First-principles data

| Compound | Symmetry | Case | Method | Remark | Result | lab value |
|---|---|---|---|---|---|---|
| Sr2PdH4 | I4/mmm | - | HSE06 | without LO-TO splitting | highest optical phonon frequency at Γ 1784 cm⁻¹ | - |
| Ti2N | P-3m1 | - | HSE06 | - | formation energy from the elements -1.40 eV per atom | Ti2N (P42/mnm): formation enthalpy -397.4 kJ/mol (handbook value quoted as experimental) |
| MgCd2Zn2S5 | Imm2 | +1% biaxial strain in the (001) plane | PET-OMat-S (machine-learned potential) | - | energy difference ΔE with respect to the unstrained lattice 0.897 meV/atom; avg. in-plane stress (+ = tension) 0.621 GPa | - |
| Sn2ZrF8 | C2/m | +1.2% biaxial strain in the (001) plane | rVV10 | - | energy difference ΔE with respect to the unstrained lattice 0.966 meV/atom; avg. in-plane stress (+ = tension) 0.769 GPa | - |
| Co3Cu | P4/mmm | - | SevenNet-l3i5 (machine-learned potential) | - | isotropic shear modulus μ (Hill approximation) 59.70 GPa; VRH Young's modulus 159.0 GPa; elastic stiffness c11 304.4 GPa; elastic stiffness c12 32.06 GPa; elastic stiffness c13 128.8 GPa; elastic stiffness c33 230.3 GPa | - |
| Zn4As2IBr | I-4 | +1.6% biaxial strain in the (100) plane | HSE06 | - | calculated direct band gap 2.128 eV | - |
| MoCdInF6 | P312 | - | mBEEF | - | magnetic moment 0.33 Bohr magnetons per atom | - |
| PbCd3S4 | Cm | - | PBEsol | - | θ_D^el 170.7 K | - |
| Nd2Ir3Pt | R-3m | - | MS-B86bl | - | D(E) averaged from about 0.4 eV below to about 0.4 eV above E_F 1.598 states/eV per atom; degree of spin polarisation around E_F 65.28 %; maximum local spin moment 2.975 μB; alloy formation enthalpy from the Fd-3m parent compounds NdPt2 and NdIr2 8.711 meV/atom | - |
| W2SO5 | P4mm | +1.5% biaxial strain in the (110) plane, other dimensions held | HSE06 | - | calculated E_gap 1.67 eV | - |
| PdTl2Br6 | Fm-3m | - | BLYP | - | formation energy from the elements -0.74 eV per atom | - |
| omega-phase Ti | - | -0.75% uniaxial strain along [0001] | HSEsol | - | D(E) averaged from about 0.2 eV below to about 0.2 eV above E_F 0.427 states/eV per atom; mean Fermi speed 2.171 10⁵ m/s; energy difference ΔE with respect to the unstrained lattice 0.683 meV/atom; uniaxial tensile stress (negative in compression) -2.283 GPa | - |
| Pd4Al3Ga | Im-3m | - | r²SCAN | - | crystallographic density D_x 8.385 g/cc; mean NN distance 2.646 Å; unit cell dimension a 6.112 Å; mean Al–neighbor distance (8 nearest neighbors) 2.646 Å; mean Ga–neighbor distance (8 nearest neighbors) 2.646 Å | - |
| AlIn3O4Cl4 | Fmm2 | - | HSE06+D3(BJ) | - | orientationally averaged effective hole mass (harmonic average) 1.533 m0; isotropic shear modulus μ (Hill approximation) 27.24 GPa; VRH Young's modulus 67.34 GPa; highest Gamma-point phonon wavenumber of the calculated cell 716.5 cm⁻¹; alloy formation enthalpy from the Pmmn parent compounds InOCl and AlOCl 30.53 meV/atom; Voigt-Reuss-Hill Poisson ratio ν_VRH 0.236 | - |
| K2Li2ZrSe4 | C222 | - | HSE06 | - | calculated E_gap 3.12 eV | - |
| InGaV2O8 | C2/m | - | N12 | doubtful | effective mass of electrons 3.33 m0 | - |